Crystal & Symmetry & System & Theory & Remark & Result & experiment \\
\hline
Ni$_2$AuInSb (11$\bar{2}$0) surface & P3m1, #156 & d$_{slab}$ = 4.2 Å & HSE & - & E$_{vac}$ − E$_F$ 4.64 eV & - \\
TiPd$_3$Zn$_4$ & P4/mmm, #123 & - & PBEsol+DMFT & - & largest local d moment surviving at long times in the paramagnet 0.550 Bohr magnetons; maximum short-time (τ = 0) d-shell moment 1.820 Bohr magnetons; effective mass enhancement 1.286 & - \\
ilmenite-type zinc metasilicate & - & Bi-on-Zn substitution (Bi$_{\mathrm{Zn}}$), 1/8 substitution & GGA-PBEsol & - & substitution energy 4.64 eV & - \\
ordered In$_{0.4}$Al$_{0.6}$As & Cm, #8 & - & GGA-PBEsol & - & computed smallest direct gap 0.836 eV & - \\
HfTiTaPd (110) surface & P4mm, #99 & d$_{slab}$ = 11.4 Å & mBEEF & - & DOS within ~0.2 eV of E$_F$ 1.086 states/eV per atom & - \\
tin monoselenide & I4/m, #87 & - & r²SCAN & - & cell volume per atom 34.2 Å³ per atom & SnSe (Fm-3m): volume 27.27 Å³/atom (diffraction) \\
Ba$_3$LaO$_4$ (010) surface & C2/m, #12 & d$_{slab}$ = 5.7 Å & r²SCAN & - & specific surface energy 0.88 J/m^2 & - \\
Zr$_5$Si$_3$N & P6$_3$/mcm, #193 & Ge-on-Si substitution (Ge$_{\mathrm{Si}}$), 1/12 substitution & HSE & - & substitution energy 0.00 eV & - \\
LaH$_2$I & P$\bar{3}$m1, #164 & Y-on-La substitution (Y$_{\mathrm{La}}$), doped with 12.5% yttrium & DD-r2SCANH & - & computed widest band gap in the vicinity of the Fermi level 3.567 eV; computed HOMO-LUMO gap 3.567 eV & - \\
Ba$_2$MgS$_2$I$_2$ (100) surface & I4/mmm, #139 & d$_{slab}$ = 9.9 Å & vdW-DF3-opt1 & - & E$_{vac}$ − E$_{VBM}$ 5.22 eV & - \\
BaPt$_3$Cu$_2$ & P6/mmm, #191 & neutral interstitial H (H$_{\mathrm{i}}$), periodic cell with 36 atoms & HSE & - & DOS within ~0.4 eV of E$_F$ 0.228 states/eV per atom & - \\
Ru$_5$RhPt$_2$ & P3m1, #156 & - & r2SCAN+SOC & - & DOS within ~0.2 eV of E$_F$ 0.982 states/eV per atom & - \\
SrNi$_4$Sn$_2$ (101) surface & I4/mcm, #140 & d$_{slab}$ = 5.5 Å & r²SCAN & - & E$_{vac}$ − E$_F$ 3.63 eV & - \\
KNa$_2$P (110) surface & Fm$\bar{3}$m, #225 & d$_{slab}$ = 12.7 Å & r²SCAN & - & E$_{vac}$ − E$_{VBM}$ 3.08 eV & - \\
W$_3$GeSi$_5$ & Fmm2, #42 & Nb-on-W substitution (Nb$_{\mathrm{W}}$) (next to 3 Ge and 7 Si), doped with 16.7% niobium & rVV10 & - & DOS within ~0.4 eV of E$_F$ 0.220 states/eV per atom & - \\
AgInSTe & I2$_1$2$_1$2$_1$, #24 & Al-on-In substitution (Al$_{\mathrm{In}}$), 1/8 substitution & r²SCAN & - & substitution energy -0.73 eV & - \\
Pd$_8$Zn$_2$As (001) surface & Immm, #71 & d$_{slab}$ = 19.7 Å & HSE & doubtful: it includes the strain energy of another functional's geometry & specific surface energy 1.33 J/m^2 & - \\
rhombohedral potassium niobium oxide & - & - & r²SCAN & - & computed widest band gap in the vicinity of the Fermi level 2.749 eV; computed HOMO-LUMO gap 2.749 eV & - \\
Ga$_6$PAs$_5$ & Pmm2, #25 & Sn-on-Ga substitution (Sn$_{\mathrm{Ga}}$) (site 1 of 4), 1/24 substitution & LDA & - & computed widest band gap in the vicinity of the Fermi level 0.241 eV; computed HOMO-LUMO gap 0.000 eV & - \\
YSc$_2$N$_3$ & Cmcm, #63 & Si-on-N substitution (Si$_{\mathrm{N}}$) (next to 2 Sc and 3 Y), 1/18 substitution & r2SCAN+D3(BJ) & - & substitution energy 6.61 eV & - \\
Sr$_4$Te$_3$ (11$\bar{2}$0) surface & R$\bar{3}$m, #166 & d$_{slab}$ = 11.5 Å & GGA-PBEsol & - & E$_{vac}$ − E$_F$ 2.59 eV & - \\
YPt$_2$In (100) surface & P2$_1$/m, #11 & d$_{slab}$ = 10.5 Å & r²SCAN & - & specific surface energy 0.93 J/m^2 & - \\
Nb$_2$S & P4/nmm, #129 & - & r²SCAN & - & a-axis length 3.342 Å; cell parameter along the c axis 9.410 Å; D$_{calc}$ 6.885 g/cm³; mean NN distance 2.579 Å; closest atom–atom distance 2.539 Å & - \\
Ca$_2$Cu$_3$Ge & P6$_3$/mmc, #194 & neutral Ge monovacancy (V$_{\mathrm{Ge}}$), vs. pure elements, 36 atoms/cell & LDA & doubtful: it includes the strain energy of another functional's geometry & defect formation energy 3.09 eV & - \\